G0W0 with spin-orbit coupling run on Ga2Ag2SeS3 (C2, #5) finished: theoretical E_gap = 2.10 eV
AMSET without the carriers' screening of phonons (r2SCAN's bands fitted to HSE06's, with spin-orbit coupling) run on ullmannite-type IrBiSe finished: electron drift mobility μ computed using AMSET at a carrier density of 10¹⁹ cm⁻³ and 600 K = 67 cm² V⁻¹ s⁻¹
r2SCAN meta-GGA run on Ga6Sr2O11 (Pnnm, #58) finished: mean atomic volume = 12.8 A^3/atom
r2SCAN+rVV10 run on stannite SnHgCu2Te4 finished: heat of formation = -0.16 eV atom⁻¹
r2SCAN meta-GGA run on cryolite-type sodium hexafluorochromate(III), (011) slab finished: surface energy σ = 0.56 J/m²
Boltzmann equation in r2SCAN, with Cd's mass set to 24.3 run on Ga10CdO16 (R3m, #160), temperature: 300, grain: 20, mass of: Cd, mass: 24.3 finished: average lattice thermal conductivity at 300 K for a grain size of 20 nm (BTE, r2SCAN, atomic mass of one element modified) = 2.63 W m-1 K-1
r2SCAN meta-GGA run on double perovskite strontium copper tellurate finished: mean atomic volume = 12.5 A^3/atom; vs experiment: volume 12.49 Å³/atom (diffraction)
r2SCAN meta-GGA run on Cr3Si-type PtTi3, (211) slab finished: surface energy σ = 2.18 J/m²
r2SCAN meta-GGA run on Hf2CuGe4 (Cmcm) finished: heat of formation = -0.45 eV atom⁻¹
r2SCAN+rVV10 run on RhBiTe (Pca21, #29) finished: mean atomic volume = 23.3 A^3/atom
r2SCAN meta-GGA run on ZrHf3BN3 (Pm-3m, #221) finished: mean atomic volume = 12.2 A^3/atom
GGA-PBEsol run on Pd4Co3 (R-3m, #166) (remark: the magnetic order is undecided) finished: site magnetic moment (max.) = 1.88 μ_B, magnetic polarization J = 0.80 T, absolute DOS spin polarization at EF = 38 %, energy of the lowest non-ferromagnetic order relative to the ferromagnetic state = 1 meV per magnetic atom
Boltzmann equation in the hybrid HSE06 run on SnScNaO4 (Pmc21, #26) finished: ratio of coherences' conductivity κC to total lattice thermal conductivity at 300 K (Boltzmann equation, HSE06) = 7.92 %, HSE06 anisotropy ratio (max/min) of the lattice thermal conductivity at 300 K = 3.33, smallest principal value of the lattice thermal conductivity tensor at 300 K (HSE06) = 3.59 W m-1 K-1, HSE06 average phonon linewidth-to-frequency ratio at 300 K = 1.8 %, mean phonon thermal conductivity at 300 K from Boltzmann transport with the HSE06 hybrid functional = 6.51 W m-1 K-1
r2SCAN meta-GGA run on FeTi (Pm-3m, #221) finished: heat of formation = -0.23 eV atom⁻¹; vs experiment: formation enthalpy -45 kJ/mol (298 K, solution calorimetry in liquid Al)
a model fitted to full electron-phonon transport (PBEsol, on bands fitted to HSE06's, with spin-orbit coupling) run on AcAlO3 (Pm-3m) finished: maximum n-type power factor (direction-averaged, from a model fitted to full matrix elements) = 5.5 μW/(cm K²)
HSE06 hybrid DFT run on SnRbTe3 (P-1, #2) finished: theoretical minimum vertical gap between the valence and conduction bands = 1.38 eV
r2SCAN+U run on SrV2As2O8F2 (P1, #1) finished: bulk modulus B0 = 65 GPa
AMSET without the carriers' screening of phonons (r2SCAN's bands fitted to HSE06's, with spin-orbit coupling) run on Sn3S4 (C2/m, #12) finished: relative contribution of polar optical phonons to electron scattering in the pure crystal at 600 K = 96 %, n-type power factor anisotropy at 600 K (AMSET, best-axis peak over worst-axis value at the same doping) = 3.9, AMSET power factor at 600 K and optimal electron doping along the most favourable axis = 14.8 μW/(cm K²), electron conductivity σn at 600 K (10¹⁹ electrons/cm³, AMSET) = 112 S/cm, electron drift mobility μ computed using AMSET at a carrier density of 10¹⁹ cm⁻³ and 600 K = 70 cm² V⁻¹ s⁻¹
r2SCAN+rVV10 run on Na6GaGe2 (C2/m) finished: net magnetization = 0.00 μB/atom
Boltzmann equation in r2SCAN, with La's mass set to 30 run on La2SiP (Cmcm), temperature: 300, mass of: La, mass: 30.0 (remark: without scattering by electrons; metallic, and in good metals electrons carry most of the heat; the lattice part leaves out scattering by electrons, so may be too high) finished: κl,b (300 K, BTE, r2SCAN, mass substitution on one element) = 6.03 W m-1 K-1, lattice thermal conductivity along the c axis at 300 K (BTE, r2SCAN, one element's mass modified) = 23.77 W m-1 K-1
r2SCAN with the gap of HSE06, with independent particles run on RuCaO4 (Pbcn, #60) finished: 248 nm k value of the film = 1.33, real part of the film's complex refractive index at 248 nm = 2.24
r2SCAN meta-GGA run on Ta5B6 (Cmmm), (081) surface finished: WF = 4.66 eV
r2SCAN meta-GGA run on Ga2Mg4Nd (P42/mnm, #136), (221) slab finished: surface energy σ = 0.87 J/m²
r2SCAN+rVV10 run on LiTaO2 (P63/mmc) finished: modulus of elasticity in shear = 124 GPa, elastic modulus = 303 GPa
r2SCAN meta-GGA run on CaNbO3 (Pnma), (100) surface finished: surface energy σ = 1.43 J/m²
r2SCAN meta-GGA run on Ni2SrBaO6 (P-6m2, #187) finished: calculated density = 5.78 g/cm³, signed distance to the hull of all other phases (positive above) = 21 meV atom⁻¹, cohesive energy = 4.95 eV atom⁻¹
r2SCAN+rVV10 run on In3Te2S2 (C2/m) finished: bulk modulus B0 = 49 GPa
r2SCAN meta-GGA run on Cr2Zr (Cmcm, #63) finished: net magnetization = 0.03 μB/atom
r2SCAN meta-GGA run on Al3Mo (Immm, #71) finished: modulus of elasticity in shear = 97 GPa, elastic modulus = 239 GPa
r2SCAN meta-GGA run on YAu2Zn9 (I41/amd) finished: bulk modulus B0 = 107 GPa
r2SCAN+U+rVV10 run on alpha-copper(II) iodate finished: calculated density = 5.43 g/cm³, signed distance to the hull of all other phases (positive above) = -57 meV atom⁻¹; vs experiment: density 5.275 g/cm³ (α, monoclinic)
r2SCAN, intrinsic part, bands filled at 300 K run on ε-tantalum nitride (P-62m, #189) finished: SHC for spin along the spin-current direction (r2SCAN) = 29 ħ/e S/cm, spin Hall conductivity (r2SCAN) = -172 ħ/e S/cm